Computed values

compound & symmetry & theory & remark & result & expt. \\
\hline
ordered W0.5Mo0.5Se2 & P-6m2, hexagonal & r2SCAN+rVV10 & - & elastic stiffness coefficient c33 47.33 GPa; elastic stiffness coefficient c44 15.74 GPa; polycrystalline Poisson's ratio ν (Hill average) 0.211 & - \\
TaWMo2S8 & P-6m2 & GFN1-xTB (tight binding) & - & elastic stiffness coefficient c33 89.26 GPa; elastic stiffness coefficient c44 7.05 GPa & - \\
MgBe2N2 & P-3m1, trigonal & PBEsol+D3 & - & elastic stiffness coefficient c33 456.5 GPa; elastic stiffness coefficient c44 194.7 GPa; polycrystalline Poisson's ratio ν (Hill average) 0.140; polycrystalline longitudinal sound velocity 12.12 km/s; S-wave velocity of the polycrystalline material 7.841 km/s; Debye characteristic temperature from elastic data 1307 K & - \\
S & P3121, trigonal & PBE & - & elastic stiffness coefficient c33 92.73 GPa; elastic stiffness coefficient c44 0.81 GPa; polycrystalline Poisson's ratio ν (Hill average) 0.251 & S (amorphous, glassy): Poisson's ratio 0.379 (273 K) \\
Pb3S2Se & P-3m1, trigonal & PBEsol & - & elastic stiffness coefficient c33 82.91 GPa; elastic stiffness coefficient c44 50.01 GPa; polycrystalline Poisson's ratio ν (Hill average) 0.267; polycrystalline longitudinal sound velocity 3.553 km/s; S-wave velocity of the polycrystalline material 2.005 km/s; Debye characteristic temperature from elastic data 222.5 K & - \\
InGaAlP3 & P3m1, trigonal & LDA & - & elastic stiffness coefficient c33 165.5 GPa; elastic stiffness coefficient c44 39.27 GPa; polycrystalline Poisson's ratio ν (Hill average) 0.269; HV (empirical estimate) 6.753 GPa; polycrystalline longitudinal sound velocity 6.006 km/s; S-wave velocity of the polycrystalline material 3.377 km/s & - \\
D022 TiAl3 & I4/mmm, tetragonal & r²SCAN & - & elastic stiffness coefficient c33 236.6 GPa; elastic stiffness coefficient c44 104.6 GPa; polycrystalline Poisson's ratio ν (Hill average) 0.172; polycrystalline longitudinal sound velocity 8.462 km/s; S-wave velocity of the polycrystalline material 5.325 km/s; Debye characteristic temperature from elastic data 697.8 K & C33 217.5 GPa (tetragonal, single crystal), C44 92 GPa (tetragonal, single crystal), Poisson's ratio 0.18, Debye temperature 681 K (single crystal, 295 K, from elastic constants, ultrasonic velocities) \\
GeBrI & P3m1, trigonal & rev-vdW-DF2 & - & elastic stiffness coefficient c33 22.50 GPa; elastic stiffness coefficient c44 7.37 GPa & - \\
Li2CdSiTe4 & I-4 & PBE+D4 & - & elastic stiffness coefficient c33 44.32 GPa; elastic stiffness coefficient c44 18.61 GPa & - \\
GeBi2Sb2Te7 & P-3m1, trigonal & LDA & - & elastic stiffness coefficient c33 59.01 GPa; elastic stiffness coefficient c44 40.66 GPa & - \\
CdZnSe2 & P3m1 & PBEsol & - & elastic stiffness coefficient c33 105.8 GPa; elastic stiffness coefficient c44 16.78 GPa & - \\
Mo3SnS8 & P-6m2 & GFN1-xTB (tight binding) & doubtful: it relaxed to a cell whose proportions differ from the given one's by over 8% & elastic stiffness coefficient c33 98.88 GPa; elastic stiffness coefficient c44 2.03 GPa & - \\
YGa2AlN4 & P-42m, tetragonal & PBEsol & - & elastic stiffness coefficient c33 208.9 GPa; elastic stiffness coefficient c44 74.76 GPa; hole effective mass (harmonic mean over directions) 1.187 mₑ & - \\
Zn6S4SeTe & P3m1, trigonal & PBEsol & - & elastic stiffness coefficient c33 131.3 GPa; elastic stiffness coefficient c44 25.48 GPa; polycrystalline Poisson's ratio ν (Hill average) 0.306; polycrystalline longitudinal sound velocity 4.809 km/s; S-wave velocity of the polycrystalline material 2.543 km/s; Debye characteristic temperature from elastic data 306.4 K & - \\
ordered Sn0.25Si0.75C & P3m1, trigonal & GFN1-xTB (tight binding) & - & elastic stiffness coefficient c33 416.4 GPa; elastic stiffness coefficient c44 87.95 GPa & - \\
Hf2SSe3 & P3m1 & PBE+D3(BJ) & - & elastic stiffness coefficient c33 45.51 GPa; elastic stiffness coefficient c44 13.46 GPa & - \\
InGa2Al3As6 & P31m, trigonal & r²SCAN & - & elastic stiffness coefficient c33 153.4 GPa; elastic stiffness coefficient c44 34.05 GPa; polycrystalline Poisson's ratio ν (Hill average) 0.256; HV (empirical estimate) 6.294 GPa; polycrystalline longitudinal sound velocity 5.263 km/s; S-wave velocity of the polycrystalline material 3.014 km/s & - \\
MgCdHgSe3 & P3m1, trigonal & PBEsol & - & elastic stiffness coefficient c33 76.26 GPa; elastic stiffness coefficient c44 12.74 GPa; polycrystalline Poisson's ratio ν (Hill average) 0.366; polycrystalline longitudinal sound velocity 3.494 km/s; S-wave velocity of the polycrystalline material 1.606 km/s; Debye characteristic temperature from elastic data 177.8 K & - \\
2H-NbSe2 & - & vdW-DF-C09 & - & elastic stiffness coefficient c33 57.04 GPa; elastic stiffness coefficient c44 6.78 GPa; polycrystalline Poisson's ratio ν (Hill average) 0.306 & C33 67 GPa, C44 19 GPa \\
Li2BiNbO6 & R-3, rhombohedral & PBEsol & - & elastic stiffness coefficient c33 207.2 GPa; elastic stiffness coefficient c44 90.54 GPa; polycrystalline Poisson's ratio ν (Hill average) 0.247; polycrystalline longitudinal sound velocity 6.149 km/s; S-wave velocity of the polycrystalline material 3.564 km/s; Debye characteristic temperature from elastic data 526.3 K & - \\
ZnO & - & PBE+D3(BJ) & - & elastic stiffness coefficient c33 222.1 GPa; elastic stiffness coefficient c44 33.42 GPa; polycrystalline Poisson's ratio ν (Hill average) 0.366; polycrystalline longitudinal sound velocity 5.800 km/s; S-wave velocity of the polycrystalline material 2.666 km/s; Debye characteristic temperature from elastic data 388.5 K & C33 210.9 GPa (single crystal, 300 K), C44 42.5 GPa (hexagonal, single crystal, 293 K), Poisson's ratio 0.358 (hexagonal, polycrystal, 293 K), longitudinal speed of sound 6.4 km/s (zincite), transverse speed of sound 2.95 km/s (zincite), Debye temperature 419 K (298 K, from elastic constants, sound velocities) \\
BaK2S2 & P-3m1, trigonal & PBE & - & elastic stiffness coefficient c33 30.70 GPa; elastic stiffness coefficient c44 15.79 GPa; polycrystalline Poisson's ratio ν (Hill average) 0.279; polycrystalline longitudinal sound velocity 3.897 km/s; S-wave velocity of the polycrystalline material 2.157 km/s; Debye characteristic temperature from elastic data 222.3 K & - \\
YScInN3 & P3m1 & PBEsol & - & elastic stiffness coefficient c33 343.8 GPa; elastic stiffness coefficient c44 88.86 GPa; polycrystalline Poisson's ratio ν (Hill average) 0.260; polycrystalline longitudinal sound velocity 7.153 km/s; S-wave velocity of the polycrystalline material 4.071 km/s; Debye characteristic temperature from elastic data 578.3 K & - \\
Hf2SnSiO8 & I-4m2, tetragonal & PBEsol & - & elastic stiffness coefficient c33 446.2 GPa; elastic stiffness coefficient c44 54.53 GPa; polycrystalline Poisson's ratio ν (Hill average) 0.354; polycrystalline longitudinal sound velocity 6.411 km/s; S-wave velocity of the polycrystalline material 3.046 km/s; Debye characteristic temperature from elastic data 447.8 K & - \\